1. AlRu2Ti3 in P4/mmm, No. 123: HSE06 formation energy per atom -0.75 eV/atom
2. CrPt5 in P4/mmm: MACE-MPA-0 (machine-learned potential) volume per atom 15.1 Å^3/atom
3. Mn2WMgB4 in Pmmm, No. 47: PBEsol (remark: without LO-TO splitting) highest optical phonon frequency at Γ 864 cm⁻¹
4. AlGa4P2As3 in Imm2, No. 44: r2SCAN+rVV10 (remark: doubtful: it includes the strain energy of another functional's geometry) formation energy per atom -0.49 eV/atom
5. Co2Pd3 in Cmmm, No. 65: PBEsol+SOC electronic DOS in a window of about ±0.2 eV centered on the Fermi energy 1.038 states/eV per atom, largest local spin magnetic moment μ_spin 1.930 μ_B, maximum magnitude of the site-projected orbital moment 0.088 μ_B
6. NiYO2 in P4/mmm, No. 123, on the lattice of LaNiO2: AM05+U (remark: doubtful) magnetic moment 0.01 μ_B/atom
7. VBO3 in R-3, No. 148: r²SCAN (remark: not the ground state) magnetic moment 0.00 μ_B/atom [experiment: VBO3 (R-3c): saturation moment per atom 0.362 μB (single crystal, static magnetisation)]
8. BaAu2SiS3Se in C2, C2 order with 40% unlike pairs: PBEsol formation energy per atom -0.82 eV/atom
9. PtCaO3 in P6322, No. 182: TASK computed band-gap energy 2.71 eV
10. wurtzite InN, +2.25% shear strain between [1-100] and [11-20]: B3LYP computed minimum direct band gap 0.905 eV, energy relative to the unstrained structure 1.764 meV atom⁻¹, shear stress τ 1.520 GPa [experiment: unstrained InN (P63mc): band gap 0.7 eV (300 K, direct)]
11. SnZrS2Se2 in Cm, No. 8: HSE06+D3(BJ) (remark: doubtful) computed band-gap energy 0.37 eV
12. Cr4AlGa in Cmmm: PET-OMat-S (machine-learned potential) isotropic shear modulus μ (Hill approximation) 90.67 GPa, E_VRH 221.8 GPa, Poisson's ratio ν_H in the Hill approximation 0.223, isotropic aggregate V_P 6.160 km/s, polycrystalline transverse sound velocity 3.678 km/s, Debye characteristic temperature from elastic data 521.1 K
13. NaAs3O4Br2 in Amm2, No. 38: HSE06 computed band-gap energy 2.03 eV
14. Nb3Ta2 in I4/mmm, No. 139: PBEsol volume per atom 17.6 Å^3/atom
15. CGeSi3 in Imm2: r²SCAN volume per atom 15.9 Å^3/atom
16. Al2InB5N8 in P3m1, No. 156: HSE06+D3(BJ) volume per atom 10.7 Å^3/atom